Simulation summary

orthorhombic Zr₃Mn₃Co₃SiGe₂ (Imm2) by r2SCAN-L (remark: doubtful: it includes the strain energy of another functional's geometry) => mixing enthalpy with respect to F4̄3m ZrMnCoGe and F4̄3m ZrMnCoSi 0.121 meV/atom
ilmenite-type LiNbO3 (R-3), +2% biaxial strain in the (11-20) plane, other dimensions held by HSE => calculated band gap 5.55 eV [observed: unstrained LiNbO3 (trigonal, R3c): band gap 4.2 eV (single crystal)]
rock-salt hafnium carbide, [110] axis strained by +1.5%, remaining dimensions unchanged by GGA-PBEsol => resistivity ρ at 300 K 14.5 μΩ·cm [observed: unstrained HfC (rock salt, Fm-3m): resistivity 45 μΩ cm]
monoclinic Mo₃Ag (P2/m) by PET-OMat-S (machine-learned potential) => volume per atom 16.2 A^3/atom
monoclinic SnGeSi₄ (Cm) by HSE (remark: doubtful: it includes the strain energy of another functional's geometry) => ΔE_f 0.07 eV/atom
tetragonal LaNbO₄ (lanthanum niobate) (P4/nbm) by GGA-PBEsol (remark: without LO-TO splitting) => highest Γ-point phonon frequency 772 cm^-1 [observed: LaNbO4 (monoclinic fergusonite, C2/c): highest zone-centre phonon 803.4 cm⁻¹ (powder, 300 K, Raman spectroscopy)]
cubic CsRbHgTe (F4̄3m) by GGA-PBEsol => lowest Γ-point phonon frequency excluding acoustic modes (imaginary reported as negative) 31.32 cm^-1, average electronic part of the relative permittivity 6.572, E_onset (α = 10 μm⁻¹) 2.030 eV, spectral reflectance at 589 nm 39.44 %, optical constant n at 589 nm 4.195, optical constant n at 193 nm 1.845
cubic MnFe₃ (Pm3̄m) by MEAM (force field) => volume per atom 11.9 A^3/atom
body-centered cubic barium by r2SCAN+D3(BJ)-ATM => density of states within about 0.2 eV of the Fermi energy 1.241 states/eV per atom, ⟨v_F⟩ 4.003 10⁵ m/s, Drude ħω_p (rms average over x, y and z) 2.981 eV, bulk resistivity × MFP, directional mean 24.65 10⁻¹⁶ Ω m²
tetragonal CsRbAg₂S₂ (P4mm) by PET-MAD-S 1.6 (machine-learned potential) => volume per atom 26.9 A^3/atom
tetragonal LaAu₂Si₂ (I4/mmm) by MS0 => volume per atom 19.1 A^3/atom [observed: volume 19.15 Å³/atom (diffraction)]
tetragonal Mg₂GeTe₄ (I4̄2m) by r²SCAN => calculated band gap 1.25 eV
orthorhombic Zr₃Al (Pmmn), in the Zr₃Sn lattice by r²SCAN => mean nearest-neighbour (NN) spacing 3.045 Å, average Al-site bond length (12 nearest neighbors) 3.156 Å
monoclinic InAlCl₆ (C2), (001) plane strained biaxially by +1% by vdW-DF-cx => strain energy E_s 1.153 meV/atom, mean biaxial stress (tension positive) 0.706 GPa
tetragonal SmIr₂Sn₂ (I4/mmm) by r²SCAN => c13 76.22 GPa, c33 170.2 GPa, c44 47.39 GPa, maximum spin magnetic moment on a single atom 5.663 μ_B, Poisson's ratio from the Hill-averaged bulk and shear moduli 0.298, polycrystalline longitudinal elastic wave velocity v_l 3.906 km s⁻¹
hexagonal NbCuAg (P6₃/mmc) by r2SCAN-L => ΔE_f 0.18 eV/atom